{"formula": "Br₂Cl₄K₂Mn (101) surface", "sg": "I4/mmm", "case": "t_film = 5.7 Å", "xc": "DFT-HSE06", "largest spin moment on one atom [μB]": 3.339}
{"formula": "In₂O₅V (001) surface", "sg": "Cmcm", "case": "t_film = 10.3 Å", "xc": "DFT-r2SCAN", "largest spin moment on one atom [μB]": 0.783}
{"formula": "CsMnInCl6", "sg": "P312", "xc": "DFT-r2SCAN", "largest spin moment on one atom [μB]": 4.573}
{"formula": "O₇Si₂TiY", "sg": "C2", "xc": "TASK", "largest spin moment on one atom [μB]": 0.945}
{"formula": "Mn3Fe4", "sg": "R3m", "xc": "DFT-r2SCAN", "remark": "not the ground state; doubtful", "largest spin moment on one atom [μB]": 3.720}
{"formula": "LiPVO4F", "sg": "P-1", "case": "Mo substituting for V (site 1 of 2), 25% Mo", "xc": "TASK", "remark": "doubtful: differences from other cells or methods may come from unequal k-meshes, smearings or other settings", "largest spin moment on one atom [μB]": 2.654}
{"formula": "La₃O₆Sc", "sg": "Amm2", "case": "point defect V_La[0] (site 2 of 2), 30 atoms per supercell", "xc": "optB86b-vdW", "largest spin moment on one atom [μB]": 0.463}
{"formula": "LiMnNaS₂", "sg": "P1", "xc": "PBEsol+U", "largest spin moment on one atom [μB]": 4.467}
{"formula": "MnO₄Ti", "sg": "P2₁/c", "xc": "vdW-DF-C09", "largest spin moment on one atom [μB]": 2.528}
{"formula": "cesium sodium iron chloride double perovskite", "xc": "r²SCAN+rVV10", "largest spin moment on one atom [μB]": 4.073, "experiment": "ordered moment 3.4 μB (for Fe, 1.5 K, neutron powder diffraction)"}
{"formula": "Ba3TiFe2O9", "sg": "P-3m1", "xc": "PBE0", "largest spin moment on one atom [μB]": 3.560}
{"formula": "O₇TaY₃", "sg": "Cmcm", "case": "point defect Mo_Ta, 1/4 substitution", "xc": "DFT-r2SCAN", "remark": "doubtful", "largest spin moment on one atom [μB]": 0.601}
{"formula": "Cu₂H₃KO₁₀S₂", "sg": "C2/m", "xc": "r²SCAN+D3(BJ)", "largest spin moment on one atom [μB]": 0.727}
{"formula": "CdCl₆CrTl", "sg": "P312", "xc": "DFT-PBEsol", "largest spin moment on one atom [μB]": 2.725}
{"formula": "TiTa3O6", "sg": "R-3", "case": "Cl substituting for O (4-fold site), 1 in 24", "xc": "DFT-PBEsol", "largest spin moment on one atom [μB]": 0.141}
{"formula": "perovskite lanthanum indate", "case": "point defect Re_In, 1/8 substitution", "xc": "DFT-PBEsol", "remark": "doubtful: differences from other cells or methods may come from unequal k-meshes, smearings or other settings", "largest spin moment on one atom [μB]": 1.099}
{"formula": "orthorhombic gadolinium trifluoride (010) surface", "case": "t_film = 3.5 Å", "xc": "DFT-r2SCAN", "largest spin moment on one atom [μB]": 6.917}
{"formula": "IrO₆Sr₃", "sg": "C2/m", "xc": "MS0", "largest spin moment on one atom [μB]": 1.625}
{"formula": "CrMg₆MnO₈", "sg": "P4/mmm", "xc": "HSE12s", "largest spin moment on one atom [μB]": 4.434}
{"formula": "NaCr3O8", "sg": "C2/m", "xc": "mTASK", "largest spin moment on one atom [μB]": 2.971}
{"formula": "Ba2RuAlO6", "sg": "R-3m", "case": "neutral Ba vacancy (site 1 of 2), 40-atom cell", "xc": "DFT-PBEsol", "remark": "not the ground state; doubtful", "largest spin moment on one atom [μB]": 1.365}
{"formula": "FeTeO3F", "sg": "P21/c", "case": "(001) surface, 12.3 Å film", "xc": "DFT-r2SCAN", "remark": "not the ground state", "largest spin moment on one atom [μB]": 3.959}
{"formula": "Mg12PSe11", "sg": "R3m", "xc": "HLE17", "largest spin moment on one atom [μB]": 0.363}
{"formula": "CoGeNiZn (110) surface", "sg": "F4̄3m", "case": "t_film = 6.0 Å", "xc": "r²SCAN+rVV10", "largest spin moment on one atom [μB]": 1.460}